Calculated properties

| Compound | Space group | Case | Functional | Remark | Result | experimental value |
|---|---|---|---|---|---|---|
| MoNAs | C2/m | - | DFT (PBEsol) | - | bulk modulus 126 GPa | - |
| Al₃P₂As | I4̄m2 | (001) biaxial strain, ε = +1% | GFN1-xTB (tight binding) | - | energy relative to the unstrained cell 1.250 meV/atom; mean in-plane stress, positive in tension 0.915 GPa | - |
| AgBS2 | I-42d | - | DFT (PBEsol) | - | volume 15.7 Å³ per atom | - |
| Sr₂Bi₂O₇ | Imma | - | MACE-MPA-0 (machine-learned potential) | - | formation energy -1.86 eV per atom | - |
| ZnO | F4̄3m | (110) biaxial strain, ε = +1.6% | DFT (r2SCAN) | - | volume 12.1 Å³ per atom | unstrained ZnO (P63mc): volume 11.90 Å³/atom (293 K, diffraction) |
| VGe₂ | I4/mmm | - | HISS | - | computed band gap 0.00 eV | - |
| Ni₃Sb | Pm3̄m | - | rVV10 | without LO-TO splitting | highest zone-center phonon 234 cm⁻¹ | - |
| Ir2Si | P-62m | on the lattice of Pt2Si | DFT (PBEsol) | - | density of states within about 0.2 eV of the Fermi level 1.147 states/eV per atom | - |
| Ti₄IrCu | P4/mmm | - | MS0 | - | volume 15.3 Å³ per atom | - |
| ZrRuFeSi | F4̄3m | - | DFT (r2SCAN) | - | formation energy -0.50 eV per atom | - |
| Mg2SeTe | R3m | - | DFT (r2SCAN) | - | lattice constant a 4.379 Å; lattice constant c 21.52 Å; density 3.556 g/cm³; mean distance to the nearest neighbour 2.631 Å | - |
| CdZn4Te5 | P3m1 | - | hybrid DFT (HSE06) | - | computed band gap 1.85 eV | - |
| VW | Cmmm | - | DFT (r2SCAN) | - | phonon-limited resistivity at 300 K 9.0 μΩ cm | - |
| Ti₂Cr₂CN | Imma | - | MACE-MPA-0 (machine-learned potential) | - | bulk modulus 245 GPa | - |
| NbMn | Pm3̄m | - | SCAN+rVV10 | - | formation energy -0.07 eV per atom | - |
| Ca₂GeSe₃ | P3̄m1 | using the Ca₂SnSe₃ cell parameters | hybrid DFT (HSE06) | - | computed smallest direct gap 2.217 eV | - |
| Gd3RbNa2S6 | C2/m | - | DFT (PBEsol) | - | volume 24.5 Å³ per atom | - |
| alpha-BaZrP2O8 | C2/m | - | r2SCAN+D3(BJ) | without LO-TO splitting | highest zone-center phonon 1195 cm⁻¹ | - |
| In₃Ga₂N₄As | R3m | +0.75% [0001] uniaxial strain | PET-OMAD-S (machine-learned potential) | - | volume 16.0 Å³ per atom | - |
| Ni2AuPb | P4/mmm | - | DFT (PBEsol) | - | formation energy 0.13 eV per atom | - |
| ZrPtPd2 | P4/mmm | - | DFT (LDA) | - | density of states within about 0.2 eV of the Fermi level 0.222 states/eV per atom; mean Fermi velocity 3.381 10⁵ m/s | - |
| ZnInGaTe₂S₂ | P1 | - | DD-r2SCANH | - | computed band gap 2.26 eV | - |
| HfZrMoN2 | R3m | - | HSEsol | - | density of states within about 0.2 eV of the Fermi level 0.342 states/eV per atom | - |
| SnW₄S₃Se₇ | P3m1 | - | DFT (r2SCAN) | - | density of states within about 0.4 eV of the Fermi level 0.366 states/eV per atom | - |